Formula, Symmetry, Case, observed, Method, Remark, Result
SrWO4 (strontium tungstate), "P2/c, monoclinic", -, -, hybrid DFT (HSE06), -, calculated bandgap energy 4.71 eV
Au3SnBi2 intermetallic, "Fmmm, orthorhombic", -, -, HISS, -, calculated bandgap energy 0.00 eV
TaVMo2, Cmmm, -, -, optB88-vdW, doubtful: it includes the strain energy of another functional's geometry, heat of formation -0.10 eV atom⁻¹
Na2ZnCl4 (sodium tetrachlorozincate), "Cmmm, orthorhombic", -, -, DFT-PBEsol, -, calculated bandgap energy 4.19 eV
magnesium indium zirconium nitride (MgIn2ZrN4), "I-42m, tetragonal", -, -, DFT (LDA), -, direction-averaged optical dielectric constant 6.640; orientationally averaged refractive index in the long-wavelength limit 2.577; refractive index difference ne − no 0.039
BaPd2Al intermetallic, "P63/mmc, hexagonal", -, -, SevenNet-l3i5 (machine-learned potential), -, frequency of the lowest Γ-point optical mode (negative values denote imaginary frequencies) 32.12 1/cm
Ni2In intermetallic, "Fd-3m, cubic", -, -, DFT (r2SCAN), -, frequency of the lowest Γ-point optical mode (negative values denote imaginary frequencies) 89.12 1/cm
PtCu3 intermetallic, "I4/mmm, tetragonal", -, -, DFT (r2SCAN), without LO-TO splitting, highest-frequency Γ mode without LO–TO splitting 234 1/cm
gahnite (zinc aluminate), -, "-2.25% strain along [110], no Poisson relaxation", -, rigid-ion Morse (force field), -, ΔE vs. the undeformed cell 5.685 meV per atom; σ_uniaxial (tensile > 0) -8.849 GPa
BeCaSSe, "P3m1, trigonal", -, -, DFT-PBEsol, -, electron band mass 0.29 m0
BP, P63/mmc, -, BP (F-43m): volume 11.77 Å³/atom (diffraction), GFN1-xTB (tight binding), doubtful: it relaxed to a cell whose proportions differ from the given one's by over 8%, volume 10.7 Å³ per atom
tantalum chromium sulfide (TaCr2S6), "C2/m, monoclinic", -, -, rVV10, -, ν_VRH 0.251